We ran DFT (PBEsol) on TiBi2 in Pnma and found that its mean atomic volume is 24.0 Å^3/atom.

When TiTa2Ge2 in P4/mbm is calculated with DFT (PBEsol), the mean atomic volume is 16.0 Å^3/atom.

We ran r2SCAN meta-GGA on Ba2IrO4 in I4/mmm (-0.8% biaxial strain in the (100) plane) and found that its unit-cell edge length c is 13.25 Å, its volumetric mass density is 8.289 g/cm³, its mean nearest-neighbor separation is 2.199 Å, its min. Ir–1NN distance is 1.989 Å, its distance from iridium to the furthest atom in its first coordination sphere is 2.054 Å and its out-of-plane strain normal to (100) is 0.649 %. As measured, unstrained Ba2IrO4 (K2NiF4-type layered perovskite, tetragonal, I4/mmm) has a = 4.03, c = 13.333 Å.

When Ce₃Te₄ in I4̄3d is calculated with MACE-MPA-0 (machine-learned potential), the mean atomic volume is 30.9 Å^3/atom.

We ran DFT (PBEsol) on Ba₂PH in P4/nmm and found that its single-crystal elastic constant C13 is 16.91 GPa, its single-crystal elastic constant C33 is 97.85 GPa, its single-crystal elastic constant C44 is 10.36 GPa and its Poisson's ratio (Voigt–Reuss–Hill average) is 0.326.

When Co₈Fe₂WNb in P4̄m2 (+1.5% equibiaxial strain in (100)) is calculated with r2SCAN meta-GGA, the DOS within ~0.4 eV of EF is 1.046 states/eV per atom, the electron spin polarization in an energy window around EF is -49.96 % and the largest atomic spin magnetic moment is 2.946 Bohr magnetons.

When Hg6SSe2Te3 in Pmm2 is calculated with r2SCAN meta-GGA, the formation energy per atom is -0.20 eV/atom.

We ran DFT (PBEsol) on MnFeSe₃ in Cmc2₁ and found that its DOS within ~0.2 eV of EF is 0.627 states/eV per atom, its electron spin polarization in an energy window around EF is -24.72 % and its largest atomic spin magnetic moment is 2.128 Bohr magnetons.

We ran DFT (PBEsol) on W₂PbSrSe₈ in I4̄ and found that its mean atomic volume is 28.3 Å^3/atom.

We ran MS2 on TaSiC₂ in P3m1 (remark: doubtful: it includes the strain energy of another functional's geometry) and found that its formation energy per atom is 0.12 eV/atom.

When PdZnC4N4 in P42/mcm (at 3 GPa) is calculated with r2SCAN meta-GGA, the orientationally averaged effective hole mass (harmonic average) is 5.968 m_e.

When PtTaSe₄ in P3̄m1 (P3̄m1 atomic arrangement with 50% mixed pairs) is calculated with vdW-DF2 (remark: doubtful: it includes the strain energy of another functional's geometry), the formation energy per atom is -0.35 eV/atom.

When Y3Se4 in R-3m is calculated with rVV10, the mean atomic volume is 27.5 Å^3/atom.

When LiNbRuGe in F-43m is calculated with r2SCAN meta-GGA, the electron effective mass m* is 0.34 m_e.

When NaCsBr₂ in P4/nmm (+1.5% equibiaxial strain in (001)) is calculated with N12-SX, the calculated lowest direct band-gap energy E_dir is 5.153 eV.

When Rb3KCa2Pb2 in Pm is calculated with r2SCAN meta-GGA, the calculated Eg is 0.00 eV.

When NiCr₃P₄ in Pm is calculated with MS-B86bl, the net spin moment is 0.28 Bohr magnetons per atom.

We ran HSEsol on HgMgSe₂ in P1 and found that its calculated Eg is 1.38 eV.

We ran r2SCAN meta-GGA on Al₄CoNb₂ in Cm ((010)-layered antiferromagnetic order) and found that its mean atomic volume is 15.4 Å^3/atom.

We ran rMS-RPBEl on TiW₃C₂Ge₂ in P3m1 and found that its formation energy per atom is -0.14 eV/atom.

We ran HSE06 hybrid DFT on TlLa₂NaSe₃S in P1 and found that its formation energy per atom is -1.79 eV/atom.

We ran DFT-LDA on HgPb₃SSe₃ in Cm (remark: doubtful: it includes the strain energy of another functional's geometry) and found that its formation energy per atom is -0.39 eV/atom.

We ran PBE0 on K4Na2SbBi in P-6m2 (-3.6% uniaxial strain along [1-100], other dimensions held) and found that its calculated Eg is 1.22 eV.

When TaSn₂AlO₆ in Fm3̄m is calculated with HSE06 hybrid DFT (remark: doubtful), the absorption index k at 589 nm is 0.000.

We ran r2SCAN+D3(BJ) on ReF₆ in R3̄ (P = 4 GPa) (remark: doubtful: the run may have ended in a false, metastable or unconverged electronic or spin state) and found that its DOS within ~0.2 eV of EF is 0.718 states/eV per atom, its electron spin polarization in an energy window around EF is 100 % and its largest atomic spin magnetic moment is 0.554 Bohr magnetons.

We ran DFT (PBEsol) on SiIn in I4̄m2 and found that its DOS within ~0.2 eV of EF is 0.476 states/eV per atom and its Fermi velocity averaged over the Fermi surface is 10.44 10⁵ m/s.

We ran PET-OMAD-S (machine-learned potential) on Ag9Al5Zn in R3 and found that its formation energy per atom is 0.00 eV/atom.

We ran AFQMC on CaBaO₂ in P4/mmm and found that its cohesive energy is 5.101 eV/atom.

When Pu in Fm3̄m is calculated with DFT-LDA (remark: not the ground state), the net spin moment is 4.18 Bohr magnetons per atom.

When Sr3In2Cu2O5Se2 in I4/mmm is calculated with r2SCAN meta-GGA, the orientationally averaged effective hole mass (harmonic average) is 0.662 m_e.

We ran MACE-MPA-0 (machine-learned potential) on Mg₄RbPAs₂ in P4/mmm and found that its VRH shear modulus G is 14.43 GPa, its aggregate Young's modulus Y (VRH) is 36.06 GPa, its single-crystal elastic constant C11 is 66.80 GPa, its single-crystal elastic constant C12 is 16.49 GPa, its single-crystal elastic constant C13 is 8.07 GPa and its single-crystal elastic constant C33 is 32.58 GPa.

We ran r2SCANh on α-V₂Mg₂O₇ (-1% strain applied along the [010] axis) and found that its mean atomic volume is 11.5 Å^3/atom. When unstrained V2Mg2O7 (P21/c) is measured, the volume is 11.74 Å³/atom (diffraction).